First-principles data

Calculations on the neutral H vacancy (11-fold site) in Ac<sub>2</sub>SH<sub>4</sub> (R-3m) (49-site supercell) with TASK yield a calculated maximum bandgap in the neighbourhood of the Fermi energy of 2.257 eV and a calculated HOMO-LUMO gap of 1.627 eV. Calculations on Zn<sub>3</sub>CdMg<sub>2</sub>Te<sub>6</sub> (P1) with DD-r²SCANH yield a calculated maximum bandgap in the neighbourhood of the Fermi energy of 2.717 eV and a calculated HOMO-LUMO gap of 2.717 eV. Experimentally, undoped SiC (α (mainly 6H), P63mc) has a band gap of 2.86 eV (298 K). With RS-DDH, we obtain for Fe replacing Si (site 3 of 3) in 6H-SiC (P6<sub>3</sub>mc) (substituted fraction x = 1/24) a calculated maximum bandgap in the neighbourhood of the Fermi energy of 2.365 eV and a calculated HOMO-LUMO gap of 2.365 eV. Calculations on neutral interstitial K in MnKSbI<sub>6</sub> (P312) (27-site supercell) with r²SCAN (remark: doubtful: the moment doesn't fit the electron count, so bands are partly filled on this k-mesh) yield a calculated maximum bandgap in the neighbourhood of the Fermi energy of 2.202 eV and a calculated HOMO-LUMO gap of 0.000 eV. Experiment gives Sn2TiO4 (P42/mbc) an optical gap of 1.5 eV (roughly, the onset of the photovoltage, at an unstated temperature, by surface photovoltage spectroscopy, on a powder). With HSE, we obtain for As substituting for Sn in Sn2TiO4 (P42/mbc) (1 in 8) (remark: doubtful: a hybrid seldom loses a moment, so this one has probably kept a false state from its start) a calculated maximum bandgap in the neighbourhood of the Fermi energy of 0.605 eV, a calculated HOMO-LUMO gap of 0.000 eV, a M<sub>tot</sub> per cell of 0.000 Bohr magnetons and a maximum site-projected spin moment of 0.190 Bohr magnetons. Calculations on Sn replacing Sc in Tl<sub>2</sub>ScLaSe<sub>4</sub> (P2/m) (substituted fraction x = 1/4) with r²SCAN yield a calculated maximum bandgap in the neighbourhood of the Fermi energy of 1.248 eV and a calculated HOMO-LUMO gap of 0.000 eV. With GW (G₀W₀@PBEsol), we obtain for neutral interstitial Te in ordered ZnS<sub>0.25</sub>Te<sub>0.75</sub> (Amm2) (32-site supercell) a calculated maximum bandgap in the neighbourhood of the Fermi energy of 1.619 eV and a calculated HOMO-LUMO gap of 1.619 eV. Experiment gives Zn2GeO4 (R-3) a band gap of 4.68 eV. With SG4, we obtain for Zn2GeO4 (R-3) a calculated maximum bandgap in the neighbourhood of the Fermi energy of 2.091 eV and a calculated HOMO-LUMO gap of 2.091 eV. Calculations on Br substituting for Se (site 2 of 4) in In2GaSe2S (P3m1) (1 in 16) with r²SCAN+rVV10 (remark: doubtful: the moment doesn't fit the electron count, so bands are partly filled on this k-mesh) yield a calculated maximum bandgap in the neighbourhood of the Fermi energy of 0.435 eV and a calculated HOMO-LUMO gap of 0.000 eV. With HSE, we obtain for Pb replacing In (5-fold site) in In<sub>2</sub>Mg<sub>3</sub>O<sub>6</sub> (R3m) (substituted fraction x = 1/6) (remark: doubtful: the cells may differ in a second way, such as a distortion that only some of them made, so their differences needn't come from the stated change) a calculated maximum bandgap in the neighbourhood of the Fermi energy of 1.447 eV, a M<sub>tot</sub> per cell of 0.500 Bohr magnetons and a maximum site-projected spin moment of 0.117 Bohr magnetons. Measurements on undoped ZnS (P63mc) find a band gap of 3.87 eV. Calculations on Pt replacing Zn in 2H-ZnS (substituted fraction x = 1/18) with HSE (remark: doubtful) yield a calculated maximum bandgap in the neighbourhood of the Fermi energy of 1.294 eV. Measurements on undoped AlAgO2 (β, cristobalite type) find a band gap of 2.95 eV. With GGA-PBEsol, we obtain for As replacing Ag in 2H-AlAgO<sub>2</sub> (substituted fraction x = 1/8) a calculated maximum bandgap in the neighbourhood of the Fermi energy of 0.566 eV and a calculated HOMO-LUMO gap of 0.000 eV. With GGA-PBEsol, we obtain for Ca substituting for Rb (10-fold site) in Rb5CoTeO2 (P4/mmm) (1 in 20) (remark: doubtful: the moment doesn't fit the electron count, so bands are partly filled on this k-mesh) a calculated maximum bandgap in the neighbourhood of the Fermi energy of 0.364 eV and a calculated HOMO-LUMO gap of 0.000 eV. Calculations on a neutral Ga vacancy (site 1 of 3) in Ga5Al2As7 (Imm2) (28-atom cell) with HSE (remark: doubtful) yield a calculated maximum bandgap in the neighbourhood of the Fermi energy of 0.774 eV, a M<sub>tot</sub> per cell of 0.250 Bohr magnetons and a maximum site-projected spin moment of 0.181 Bohr magnetons. With HSE, we obtain for Fe substituting for Sb (site 2 of 2) in GeSb2Te4 (R3m) (1 in 8) (remark: doubtful: the moment doesn't fit the electron count, so bands are partly filled on this k-mesh) a calculated maximum bandgap in the neighbourhood of the Fermi energy of 0.418 eV, a calculated HOMO-LUMO gap of 0.000 eV, a M<sub>tot</sub> per cell of 3.5 Bohr magnetons and a maximum site-projected spin moment of 3.494 Bohr magnetons. With r²SCANh, we obtain for the neutral Sr vacancy in VAlSrO<sub>5</sub> (C2/c) (32-site supercell) a calculated maximum bandgap in the neighbourhood of the Fermi energy of 1.866 eV, a calculated HOMO-LUMO gap of 0.000 eV, a M<sub>tot</sub> per cell of 2 Bohr magnetons and a maximum site-projected spin moment of 0.776 Bohr magnetons. With PBE0, we obtain for Co<sub>5</sub>V<sub>4</sub>Sb<sub>5</sub> (I-4) a calculated maximum bandgap in the neighbourhood of the Fermi energy of 2.018 eV and a calculated HOMO-LUMO gap of 2.018 eV. Calculations on S replacing N (site 2 of 8) in ordered Sc<sub>0.5</sub>In<sub>0.5</sub>N (R3m) (substituted fraction x = 1/24) with GGA-PBEsol yield a calculated maximum bandgap in the neighbourhood of the Fermi energy of 0.724 eV and a calculated HOMO-LUMO gap of 0.000 eV. Calculations on Ti replacing Ge in Zr<sub>3</sub>GeO<sub>8</sub> (I-42m) (substituted fraction x = 1/4) with HSE yield a calculated maximum bandgap in the neighbourhood of the Fermi energy of 5.415 eV and a calculated HOMO-LUMO gap of 5.415 eV. With DD-PBE0, we obtain for a neutral Fe-on-Al antisite defect in AlFeF<sub>6</sub> (P-31c) (48-site supercell) a calculated maximum bandgap in the neighbourhood of the Fermi energy of 7.671 eV, a calculated HOMO-LUMO gap of 7.671 eV, a M<sub>tot</sub> per cell of 35 Bohr magnetons and a maximum site-projected spin moment of 4.374 Bohr magnetons. As measured, ZnCd5O6 (alloy, Fm-3m) has an optical gap of 2.88 eV (film, optical absorption). With HSE, we obtain for ZnCd<sub>5</sub>O<sub>6</sub> (C2/m) a calculated maximum bandgap in the neighbourhood of the Fermi energy of 1.048 eV and a calculated HOMO-LUMO gap of 1.048 eV. When BiSeI (SbSI type, Pnma) is measured, the band gap is 1.32 eV. With DD-PBE0, we obtain for BiSeI (P21/m) a calculated maximum bandgap in the neighbourhood of the Fermi energy of 1.875 eV and a calculated HOMO-LUMO gap of 1.875 eV. In experiments on MoLa2O6 (I41/acd), the optical gap is 3.65 eV (at an unstated temperature, by reflection spectroscopy, on a powder). With r²SCAN0, we obtain for Ge replacing Mo in MoLa<sub>2</sub>O<sub>6</sub> (I4<sub>1</sub>/acd) (substituted fraction x = 1/4) a calculated maximum bandgap in the neighbourhood of the Fermi energy of 2.510 eV, a calculated HOMO-LUMO gap of 2.299 eV, a M<sub>tot</sub> per cell of 2 Bohr magnetons and a maximum site-projected spin moment of 0.457 Bohr magnetons. Calculations on Ge replacing Si in SnZn<sub>2</sub>SiAs<sub>4</sub> (I-4) (substituted fraction x = 1/4) with DD-RSH-CAM yield a calculated maximum bandgap in the neighbourhood of the Fermi energy of 1.148 eV and a calculated HOMO-LUMO gap of 1.148 eV.